Formula; Space group; System; experiment; Theory; Remark; Result
tetragonal Ca2TeSO8; P-4m2; -; -; r²SCAN; -; calculated min. direct gap 3.897 eV
PtNi4; I4/m; +0.8% biaxial strain in the (001) plane; -; PBEsol+DMFT; -; "largest persistent d-electron local moment in the paramagnet 0.319 μB; maximum instantaneous local moment of a d shell 1.050 μB; quasiparticle mass enhancement 1/Z 2.030"
orthorhombic K2LiAgBr2Cl2; Pmm2; -; -; HSE; -; calculated VBM–CBM gap 3.69 eV
MnCo4Ga3; Pmmm; +1.6% biaxial strain in the (100) plane; -; r²SCAN; doubtful; "N(E) within ~0.2 eV of EF 0.398 states/eV per atom; spin polarization ratio near the Fermi energy 41.38 %; max. atomic spin moment ms 3.323 μB"
BeSb2; P21/c; at 5 GPa; -; HSE; -; "calculated min. direct gap 1.090 eV; direction-averaged hole mass mh (harmonic mean) 0.245 m_0"
InSb; Cmcm; -1% biaxial strain in the (100) plane; unstrained InSb (F-43m): volume 33.85 Å³/atom (diffraction); r²SCAN; -; volume 28.3 Å^3/atom
Fe2CoGe; F-43m; +2% uniaxial strain along [001]; -; r²SCAN; -; "N(E) within ~0.2 eV of EF 0.674 states/eV per atom; average vF 3.636 10⁵ m/s; spin polarization ratio near the Fermi energy -39.33 %; max. atomic spin moment ms 2.816 μB; σ_uniaxial (tensile > 0) 2.097 GPa"
L12 Pd3Sn; Pm-3m; -; -; WC; -; "shear modulus (VRH average) 63.36 GPa; Hill Young's modulus EH 169.2 GPa; second-order elastic constant C11 232.5 GPa; second-order elastic constant C12 140.0 GPa; second-order elastic constant C44 78.24 GPa; ν_VRH 0.335"
triclinic AlAsO4; P1; -; -; GGA-PBEsol; -; CBM effective mass 0.67 m_0
rhombohedral GaAl6Sb4As3; R3m; -; -; PET-MAD-S 1.6 (machine-learned potential); -; formation enthalpy -0.37 eV atom⁻¹
triclinic PdO2F2; P-1; (100) plane strained biaxially by +2.4%, remaining dimensions unchanged; -; rev-vdW-DF2; -; calculated VBM–CBM gap 0.90 eV
Sr4Ni3PdIn4; Pm; -1% biaxial strain in the (010) plane; -; GGA-PBEsol; -; calculated VBM–CBM gap 0.00 eV
monoclinic tantalum niobium nitride (TaNbN); Cm; under biaxial strain of +0.75% in the (001) plane; -; PET-OMAD-S (machine-learned potential); -; "strain energy 1.584 meV/atom; half-trace of the in-plane stress tensor (compression negative) 2.556 GPa"
K2TiBr4I2; C2/m; -; -; HSE; -; "shortest I–neighbor distance in the first coordination shell 2.770 angstrom; longest I–neighbour distance in the first coordination sphere 2.770 angstrom"
rhombohedral potassium silver sulfide (KAg3S2); R-3m; -; -; r2SCAN-L; -; N(E) within ~0.2 eV of EF 0.085 states/eV per atom
NiAs-type CrTe; P63/mmc; -; volume 21.31 Å³/atom (diffraction); MACE-MPA-0 (machine-learned potential); -; volume 23.3 Å^3/atom
monoclinic zirconium niobium tin sulfide (Zr2NbSnS8); P2/m; -; -; rVV10; -; "N(E) within ~0.4 eV of EF 0.284 states/eV per atom; shear modulus (VRH average) 22.96 GPa; Hill Young's modulus EH 57.32 GPa; ν_VRH 0.248"
orthorhombic Ir7Pt intermetallic; Fmm2; uniaxial strain ∥ [001]: -3%; -; r²SCAN; -; volume 14.3 Å^3/atom
hexagonal yttrium gold oxide (YAuO2); P63/mmc; under biaxial strain of +1% in the (0001) plane; -; GGA-PBEsol; -; volume 16.4 Å^3/atom
hexagonal Ta4Nb3 intermetallic; P6/mmm; -; -; PET-MAD-S 1.6 (machine-learned potential); -; "shear modulus (VRH average) 56.92 GPa; Hill Young's modulus EH 152.0 GPa; second-order elastic constant C11 244.0 GPa; second-order elastic constant C12 107.0 GPa; second-order elastic constant C13 104.4 GPa; second-order elastic constant C33 269.1 GPa"
tetragonal Hf8W intermetallic; I4/mmm; -; -; r²SCAN; -; softest optical mode frequency at q = 0 (negative if unstable) -56.36 cm^-1
Nd2MnO4; I4/mmm; on the lattice of Nd2CuO4; -; HSE; -; net magnetic moment μ 1.29 Bohr magnetons per atom
tetragonal Si5C3; P-4m2; pressurized to 6 GPa; -; LDA; doubtful; N(E) within ~0.2 eV of EF 0.227 states/eV per atom
rhombohedral MgScAu4Zn2 intermetallic; R3m; R3m configuration, 75% heteroatomic pairs; -; r²SCAN; -; volume 17.1 Å^3/atom